Sc$_3$GeTe$_2$ [No. 71] was studied in WC, where its DOS within ~0.2 eV of E$_F$ equals 0.423 states/eV per atom. Within PBEsol+DMFT, Co$_2$HfSi$_2$ [No. 139] is found to have a maximum PM-phase persistent d-shell moment of 0.134 μ_B, a highest instantaneous on-site magnetic moment of the d electrons of 1.347 μ_B and a ratio of the quasiparticle effective mass to the band mass of 1.234. Within r2SCAN, Pt$_2$YLa [No. 38] ((001) biaxial strain, ε = +0.8%) is found to have a DOS within ~0.2 eV of E$_F$ of 0.642 states/eV per atom, an average Fermi velocity of 4.932 10⁵ m/s, an E$_{strain}$ of 1.197 meV/atom and an average in-plane stress (σ$_{xx}$ + σ$_{yy}$)/2 (tensile > 0) of 1.014 GPa. MgHfGa6 [P4/mmm] was studied in MACE-MPA-0 (machine-learned potential), where its ΔE$_f$ equals -0.2 eV/atom. Within r2SCAN+SOC, PdTa [No. 123] is found to have a DOS within ~0.2 eV of E$_F$ of 0.733 states/eV per atom. Within LDA, AlTi$_2$ [No. 139] is found to have a mean atomic volume of 16 Å3/atom. Within r2SCAN50, Mg$_5$OTe$_4$ [No. 119] is found to have a theoretical direct band gap of 5.520 eV. Ni$_2$IrSr$_2$ [No. 71] was studied in HSE06, where its DOS within ~0.2 eV of E$_F$ equals 0.367 states/eV per atom. ordered Zn$_{0.75}$Hg$_{0.25}$Sn$_2$ [No. 221] was studied in r2SCAN (remark: without LO-TO splitting), where its highest-frequency Γ mode without LO–TO splitting equals 136 cm^-1. Within LDA, CrAu$_4$ [No. 87] (remark: not the ground state) is found to have a total magnetic moment per atom of 0.7 Bohr magnetons per atom. BaSiF$_6$ [No. 225] ((001) biaxial strain, ε = +1.5%) was studied in r2SCAN, where its mean atomic volume equals 20 Å3/atom. Experiment gives unstrained BaSiF6 (R-3m) a volume of 13.08 Å³/atom (diffraction). CsNO$_3$ [No. 160] was studied in HSE06, where its theoretical direct band gap equals 5.227 eV. ordered Mg$_{0.75}$Hg$_{0.25}$O [No. 187] was studied in LDA, where its theoretical band-gap energy equals 0.0 eV. GaPSSe3 [P1] was studied in AM05, where its bulk modulus equals 21 GPa. Within PBEsol, tetragonal GeP [I4mm] is found to have a DOS within ~0.2 eV of E$_F$ of 0.201 states/eV per atom, an average Fermi velocity of 15.02 10⁵ m/s, an unscreened plasma energy averaged over polarisation directions of 8.223 eV, an in-plane Drude plasma frequency of 9.791 eV, an intraband plasma frequency ω$_p$ (E ∥ c) of 3.331 eV and a directionally averaged resistivity–mean free path product of 10.94 10⁻¹⁶ Ω m². NbAu$_3$Se$_2$Te$_2$ [No. 35] was studied in r2SCAN, where its v$_t$ (polycrystal) equals 1.513 km s⁻¹ and its elastic-constant Debye temperature T$_D$ equals 162.7 K. ordered ZnS$_{0.25}$Se$_{0.75}$ [No. 156] (P = 1.5 GPa) was studied in PBEsol, where its minimum optical phonon frequency ω$_{min}$ at the Γ point (imaginary modes negative) equals 42.09 cm^-1. Within r2SCAN, tetragonal WSrO$_4$ (ε_[110] = +1.6%, uniaxial) is found to have a theoretical band-gap energy of 4.9 eV. Within PET-OMAD-S (machine-learned potential), Zr$_2$N$_2$S [No. 164] is found to have a Voigt–Reuss–Hill shear modulus of 85.12 GPa, a VRH Young's modulus of 217.5 GPa, an elastic stiffness constant C$_{11}$ of 287.1 GPa, an elastic stiffness constant C$_{12}$ of 141.9 GPa, an elastic stiffness constant C$_{13}$ of 90.93 GPa and an elastic stiffness constant C$_{33}$ of 254.9 GPa. Within LDA, CuMo [No. 51] is found to have a theoretical band-gap energy of 0.0 eV. Within r2SCAN, Sc$_3$Na$_2$RbS$_6$ [No. 8] is found to have a mean atomic volume of 22 Å3/atom. Within HSEsol, RhBaGeSi$_2$ [No. 107] is found to have a minimum optical phonon frequency ω$_{min}$ at the Γ point (imaginary modes negative) of 123.4 cm^-1. Within r2SCAN, A15 SnV$_3$ ((001) biaxial strain, ε = +0.5%) is found to have a ρ of 7.463 g cm⁻³, an avg. NN distance r$_{NN}$ of 2.532 angstrom, a minimum first-shell coordination distance d$_{min}$ of Sn of 2.756 angstrom, a maximum distance from Sn to its first-shell neighbors of 2.768 angstrom and an ε$_{zz}$ (z normal to the (001) plane) of -0.470 %. Within PBEsol, SrO$_2$ [No. 63] (ε_[001] = +2.25%, uniaxial) is found to have a minimum optical phonon frequency ω$_{min}$ at the Γ point (imaginary modes negative) of 100.7 cm^-1, an average ε$_∞$ of 2.866 and a direction-averaged n(0) of 1.693. Cu3Au-type Ni$_3$Mn (ε_[001] = +1%, uniaxial) was studied in HISS, where its theoretical band-gap energy equals 0.0 eV. When unstrained Ni3Mn (ordered fcc, Pm-3m) is measured, the band gap is 0 eV (metallic, no gap). InAgAuPd [No. 47] was studied in HSE06, where its theoretical band-gap energy equals 0.0 eV. Within HSE06+D3, BBr$_3$ [No. 176] (P = 2 GPa) is found to have a theoretical direct band gap of 5.028 eV. Within HSE12s, ZrCo3B [Pm-3m] is found to have a DOS within ~0.2 eV of E$_F$ of 0.094 states/eV per atom, a Voigt–Reuss–Hill shear modulus of 109.1 GPa, a VRH Young's modulus of 285.4 GPa, an elastic stiffness constant C$_{11}$ of 455.5 GPa, an elastic stiffness constant C$_{12}$ of 143.4 GPa and an elastic stiffness constant C$_{44}$ of 85.63 GPa. TiZrSr$_2$O$_6$ [No. 12] ((001) biaxial strain, ε = -1.6%) was studied in MACE-MPA-0+D3(BJ) (machine-learned potential), where its mean atomic volume equals 13 Å3/atom. Within r2SCAN, SrSiN$_2$ [No. 122] is found to have an ω$_{max}$(Γ) of the simulation cell of 942.9 cm^-1. inverse Heusler CoFe$_2$Si ((001) biaxial strain, ε = +1.5%) was studied in LDA, where its DOS within ~0.2 eV of E$_F$ equals 0.586 states/eV per atom, its average Fermi velocity equals 3.101 10⁵ m/s, its DOS spin polarization near E$_F$ equals -1.83 %, its highest spin moment of any atom equals 2.461 μ_B, its E$_{strain}$ equals 3.419 meV/atom and its average in-plane stress (σ$_{xx}$ + σ$_{yy}$)/2 (tensile > 0) equals 3.918 GPa. Within LDA, ordered K$_{0.5}$Li$_{1.5}$O [No. 224] is found to have an ω$_{max}$(Γ) of the simulation cell of 570.4 cm^-1.